Calculated properties

GaP (gallium(III) phosphide) (No. 166) was studied in PBEsol, where its θD from the mean sound velocity equals 422.3 K. In the lab, GaP (F-43m) shows a Debye temperature of 446 K (300 K).
Within HSE06@PBE, Al1 As1 In1 P1 (No. 156) (uniaxial strain ∥ [11-20]: +4.5%, transverse dimensions constant) is found to have a calculated band gap of 0.99 eV.
C2 Si1 W1 (No. 8) (ε_biax = -2.4% in the (001) plane) was studied in r2SCAN, where its distance from silicon to the furthest atom in its first coordination sphere equals 1.927 Å and its εzz (z normal to the (001) plane) equals 1.418 %.
Within HSE06, ScInN2 (P4/mmm) (-1.5% uniaxial strain along [100], other dimensions held) is found to have a calculated minimum vertical band gap of 2.159 eV.
LaOI (lanthanum oxyiodide) (No. 129) was studied in PBEsol, where its calculated density equals 6.007 g cm⁻³, its mean NN distance equals 2.732 Å, its a equals 4.116 Å, its c equals 9.196 Å and its ⟨d⟩ from the I site to its 13 NNs equals 3.780 Å. In experiments on it, a = 4.144, c = 9.126 Å.
Ge2 Ni1 Pd1 (No. 11) (ε_biax = +3% in the (001) plane) was studied in PBEsol, where its volume equals 14.8 Å3/atom.
Ga1 In1 P2 (No. 160) (lattice parameters set to InGaAs2 values) was studied in r2SCAN (remark: without LO-TO splitting), where its top zone-centre optical mode equals 308 1/cm. In experiments on unstrained Ga1 In1 P2 (alloy, F-43m), the highest zone-centre phonon is 372 cm⁻¹ (infrared transmission).
Within r2SCAN, Ba2 O6 Sn1 Ti1 (No. 123) (ε_biax = +1.6% in the (001) plane) is found to have a volume of 13.7 Å3/atom.
Within MACE-MPA-0 (machine-learned potential), Al2 Ge1 Hf1 O6 (No. 123) is found to have a c44 of 99.33 GPa, a Poisson's ratio νH in the Hill approximation of 0.287, a polycrystalline P-wave velocity of 7.227 km/s, a transverse wave speed cT in a polycrystalline solid of 3.951 km/s and a θD from the mean sound velocity of 609.3 K.
Within MACE-MPA-0 (machine-learned potential), Ba1 Ca1 O6 Zr2 (No. 25) is found to have an arithmetic mean of the Voigt and Reuss shear moduli of 58.00 GPa, a VRH-averaged elastic modulus E of 151.3 GPa, a Poisson's ratio νH in the Hill approximation of 0.304, a polycrystalline P-wave velocity of 6.423 km/s, a transverse wave speed cT in a polycrystalline solid of 3.406 km/s and a θD from the mean sound velocity of 458.1 K.
Within HSE06, cubic perovskite lead hafnate is found to have a calculated band gap of 3.53 eV. Measurements on PbHfO3 (perovskite, Pbam) find a band gap of 3.4 eV (optical measurement).
A 2D sheet of Bi1 Sb3 Se6 (ε_biax = +1.5% in plane) was studied in PBEsol, where its valence band maximum below the vacuum level equals 5.57 eV.